DFT results

compound & space group & theory & V/N [Å³/atom] & experimental value \\
\hline
PtAu & P-6m2 & r2SCAN & 16 & - \\
tetragonal hafnium titanate & I-4m2 & PBE & 13 & - \\
tetragonal Hf3Ge2 & P4/mbm & PBE & 19 & - \\
trigonal Cd2STe & P3m1 & PBE & 31 & - \\
L10 PdPt & P4/mmm & PET-OMat-S (machine-learned potential) & 15 & - \\
orthorhombic In2YN3 & Immm & PET-OMAD-S+D3(BJ) (machine-learned potential) & 13 & - \\
orthorhombic-I ZrO2 & Pbca & SevenNet-l3i5 (machine-learned potential) & 12 & ZrO2 (P21/c): volume = 11.70 Å³/atom (diffraction) \\
akimotoite (magnesium metasilicate) & - & LDA & 9 & volume = 8.75 Å³/atom (diffraction) \\
orthorhombic TiTa3Si4 & Fmmm & PW91 & 16 & - \\
SiGeC2 & P-4m2 & MACE-MPA-0+D3(BJ) (machine-learned potential) & 11 & - \\
orthorhombic PtRuMn2P2 & Pmn21 & PBEsol & 13 & - \\
rhombohedral Ga3InMg2O8 & R-3m & PBE+D3 & 11 & - \\
rhombohedral Ge3Si & R3m & PET-MAD-S 1.6 (machine-learned potential) & 22 & - \\
Na4MgTe2Cl2 & I4/mmm & PET-MAD-S 1.6 (machine-learned potential) & 25 & - \\
trigonal Sn3Ag5Pd2Co2 & P3m1 & MACE-MPA-0 (machine-learned potential) & 17 & - \\
epsilon-InAu3 & - & PET-MAD-S 1.6 (machine-learned potential) & 19 & volume = 17.98 Å³/atom (diffraction) \\
GaAlP2 & P3m1 & LDA & 20 & - \\
monoclinic La2C2IBr & Cm & PBE+D3(BJ) & 26 & - \\
Ba3NAs & Pm-3m & WC & 31 & - \\
trigonal Ga4In8PNSb10 & P3m1 & PET-OMat-S (machine-learned potential) & 32 & - \\
2H-vanadium ditelluride & - & LDA & 24 & VTe2 (C2/m): volume = 24.47 Å³/atom (diffraction) \\
L10 NiFe & P4/mmm & PBEsol & 11 & volume = 11.49 Å³/atom (diffraction) \\
CsCdBr3 & P63/mmc & PBE & 37 & CsCdBr3 (P63mc): volume = 34.87 Å³/atom (293 K, diffraction) \\
GaIn2N3 & P-3m1 & PBEsol & 12 & - \\